Computed values

crystal; space group; system; theory; remark; atomic volume [Å³/atom]; observed
β-lead(II) oxide; -; -1% biaxial strain in the (100) plane; r²SCAN+rVV10; -; 18.9; unstrained PbO (Pbcm): volume 19.08 Å³/atom (diffraction)
ordered Mg0.25Cd0.5Hg0.25S; No. 6; +1.2% uniaxial strain along [001]; LDA; -; 24.1; -
ordered Sn0.375Si0.125Ge0.5; No. 38; -; SevenNet-0 (machine-learned potential); -; 27.8; -
Cd2PAt; I-42d; -; PBEsol; -; 32.1; -
ordered Cd0.25Hg0.75S; No. 215; -; PET-OMat-S (machine-learned potential); -; 26.8; -
ordered PdGe0.4Si0.6; No. 123; -; r2SCAN; -; 15.0; -
ordered SrBr1.5Cl0.5; No. 115; -; PET-OMAD-S (machine-learned potential); -; 31.3; -
ordered AlP0.5As0.5; No. 166; +1.6% biaxial strain in the (0001) plane; HSE06; -; 17.3; -
FeGa; No. 221; -; HSE06; -; 13.9; FeGa (R-3m): volume 13.33 Å³/atom (diffraction)
Hg3S4Se2Zn3; No. 156; -; r2SCAN; doubtful: two programs disagree under PBEsol; 23.8; -
K3NbO4; No. 139; -; r2SCAN; -; 16.1; -
Ir2NiTa; No. 123; -; r²SCAN-L; -; 14.3; -
Ni2P (dinickel phosphide); No. 225; -; HSE06; -; 11.6; Ni2P (P-62m): volume 11.17 Å³/atom (diffraction)
MoN6Nb5; No. 189; -; rMS-RPBEl; -; 10.5; -
SrZrO3 (strontium zirconate); No. 194; -; r²SCAN+rVV10; -; 14.7; SrZrO3 (Pnma): volume 13.79 Å³/atom (diffraction)
AsBi3Ca2Sr2Zn2; No. 8; -; HISS; -; 29.8; -